First-principles data

1. B19 WIr, (100) facet, film 11.1 angstroms in thickness: r2SCAN near-Fermi-level density of states (DOS, window half-width ≈ 0.2 eV) 0.664 states/eV per atom
2. HfZr2S6 [P-3m1], (11-20) facet, film 7.0 angstroms in thickness: LDA IP 5.7 eV
3. B1 SrSe: PET-OMat-S+D3(BJ) (machine-learned potential) average volume per atom 30 Å³ per atom; vs experiment: volume 30.23 Å³/atom (diffraction)
4. PdNiSi2 [P2_1], (100) facet, film 13.6 angstroms in thickness: MACE-MPA-0 (machine-learned potential) surface energy 1.1 J m-2
5. Mn2FeCo [P4mm]: PBE second-order elastic constant C13 144.7 GPa, second-order elastic constant C33 255.6 GPa, second-order elastic constant C44 140.4 GPa, highest spin magnetic moment among all atomic sites 2.588 μB, ν_VRH 0.269
6. PtAgCu2 [Pmm2], (110) facet, film 6.6 angstroms in thickness: r2SCAN (remark: doubtful) near-Fermi-level density of states (DOS, window half-width ≈ 0.2 eV) 0.360 states/eV per atom
7. TaNbVC3 [P-6]: PBEsol average volume per atom 11 Å³ per atom
8. AgTlSe [Pnma], (010) surface, 11.5 Å film: PBE0@PBE calculated direct gap Eg,dir 2.238 eV
9. GaAlO3 [Cm], N dopant on an O site (next to 3 Ga), x_N = 8.33%: LDA total spin moment ms of the cell 1 μB, highest spin magnetic moment among all atomic sites 0.703 μB
10. 2H-AlN: HSE06@PBE calculated direct gap Eg,dir 5.321 eV; vs experiment: band gap 6.2 eV (wurtzite, 300 K, direct)
11. Ti4Pt4SnPb3 [P-43m]: PBE directional harmonic mean hole mass ⟨1/mh*⟩⁻¹ 0.676 m_0
12. ordered GaTe0.5Se0.5 [P-3m1]: r2SCAN+D4 calculated band gap 0.6 eV; vs experiment: GaTe0.5Se0.5 (alloy, monoclinic, C2/m): band gap 1.8 eV (nanostructure, photoluminescence)
13. GaScO3 [P3m1], 2D form, N = 4 layers: HSE06 calculated band gap 0.0 eV
14. CuPt-ordered In0.5Ga0.5P [R3m], (11-20) facet, film 6.0 angstroms in thickness: LDA calculated band gap 0.0 eV; vs experiment: bulk In0.5Ga0.5P (CuPt-ordered, R3m): band gap 1.8 eV (298 K, approximate, spontaneously ordered sample)
15. scheelite LaNbO4, neutral La vacancy, supercell size: 24 atoms: PBEsol total spin moment ms of the cell 3 μB, highest spin magnetic moment among all atomic sites 0.386 μB
16. ferroelectric orthorhombic HfO2, (100) facet, film 7.9 angstroms in thickness: revPBE CBM depth below vacuum 2.7 eV; vs experiment: HfO2 (phase not stated): electron affinity 2.7 eV